Computed values

r2SCAN gives KCr₁₅S₂₄ in P2 a V/N of 20.6 Å³ per atom.
r2SCAN predicts that the (010) surface of Ho3Ga5 in Cmcm has a surface energy of 1.27 J m⁻².
r2SCANh predicts that Ca₈Sn₂Te₉ in R3̄m has a calculated smallest direct gap of 0.65 eV, a calculated band-gap energy (incl. SOC) of 0.42 eV, a density ρ of 4.44 g/cm³ and an E_hull (compound itself excluded from the hull) of 31 meV atom⁻¹.
r2SCAN gives HfNi₄Zn (311) in F4̄3m (non-spin-polarized) a surface energy of 2.29 J m⁻².
r2SCAN gives NaZr2TaC2O2 in R-3m a modulus of rigidity (G) of 114 GPa and an elastic modulus (E) of 279 GPa.
r2SCAN+rVV10 gives Au6PbSn in P4/nmm a density ρ of 15.70 g/cm³, an E_hull (compound itself excluded from the hull) of 77 meV atom⁻¹, a cohesive energy per atom of 3.66 eV/atom and a N(EF) of 0.45 per eV per atom.
r2SCAN+rVV10, against HSE06's band edges gives H in an interstitial position in Bi₂Te₃ in R3̄m (remark: relaxed again to a volume 8% larger than its try's) a deepest defect energy level (above the VBM or below the CBM, whichever is closer) of 0.04 eV, a depth of the donor charge transition level from the CBM of 0.04 eV, an acceptor level position above Ev of 0.82 eV and a formation energy of H_i⁺ at the VBM of 1.07 eV.
r2SCAN+D4 predicts that LiGeSe₂ in P2₁/c has a V/N of 24.7 Å³ per atom. Measurements on LiGeSe2 (P-1) find a volume of 23.17 Å³/atom (296 K, diffraction).
r2SCAN predicts that the (102) surface of chalcopyrite BeCN2 in I-42d has a surface energy of 2.01 J m⁻².
r2SCAN+U predicts that Sc₃IrV₄O₁₆ in C2/m has a magnetic moment per atom of 0.00 Bohr magnetons per atom.
r2SCAN predicts that Co₂GaGe in Fm3̄m has a B0 of 182 GPa.
r2SCAN predicts that KBa₃Sr₄Ir₄Ta₄O₂₄ in P3̄m1 has a V/N of 13.3 Å³ per atom.
r2SCAN predicts that Ta₃Ir₁₂Ge₂ in Amm2 has a B0 of 287 GPa.
band alignment in G0W0 (on r2SCAN's bands) gives UO₂Cl₂ (101) in Pnma a G0W0 ionization potential of 9.36 eV and an EA (G0W0) of 4.28 eV.
r2SCAN gives ScHfSi4 in Amm2 a B0 of 111 GPa.
r2SCAN gives KGa₃O₅ in Pna2₁ a calculated smallest direct gap of 2.93 eV.
r2SCAN gives KW₅ReAsTe₇ in P1 a magnetic moment per atom of 0.00 Bohr magnetons per atom.
r2SCAN gives Li₂GdSiN₃ in C2/m a modulus of rigidity (G) of 57 GPa and an elastic modulus (E) of 141 GPa.
r2SCAN gives Cu₆PtO₈ in C2/m a ΔEf of -0.67 eV/atom.
HSE06 predicts that SnWO₄ in P2₁/c has a magnetic moment per atom of 0.00 Bohr magnetons per atom.
r2SCAN gives Ni3CoO6 in Ia-3 a magnetic moment per atom of 0.30 Bohr magnetons per atom.
r2SCAN gives LiLuHf₄Zr₁₅O₃₉ in P1 a density ρ of 6.76 g/cm³, an E_hull (compound itself excluded from the hull) of 42 meV atom⁻¹ and a cohesive energy per atom of 7.44 eV/atom.
r2SCAN gives TaMo₅N₉ (100) in Cm a surface energy of 2.21 J m⁻².
r2SCAN gives the (111) surface of LaCuSb2 in P4/nmm a surface energy of 0.80 J m⁻².
r2SCAN+rVV10 gives Zn2InGaAl2Sn2N8 in Pc a B0 of 172 GPa.
r2SCAN+rVV10 gives the (11-21) surface of NaSbTe2 in P-3m1 a surface energy of 0.40 J m⁻².
r2SCAN predicts that IrPd₆Pt₁₈Cu₇ in R32 has a modulus of rigidity (G) of 73 GPa and an elastic modulus (E) of 198 GPa.
r2SCAN predicts that TiNiGe (013) in Pnma (non-spin-polarized) has a work function of 4.45 eV.
r2SCAN predicts that Ca4Nb2O9 in P21/c has a ΔEf of -3.23 eV/atom.
HSE06 gives Ag₂₂Cu₈TiTa₈MoTe₃₆Se₄ in P4̄ a calculated bandgap of 0.99 eV.
r2SCAN predicts that the (301) surface of MgPtSi in Pnma has a work function of 3.86 eV.
r2SCAN predicts that He in an interstitial position in RbBaHf₆N₉ in C2 has a binding energy for single-He insertion of -0.12 eV, a change in cell volume induced by one extra helium atom of 0.6 Å^3 and a net spin moment change of the simulation cell after inserting one helium atom of 0.00 μ_B.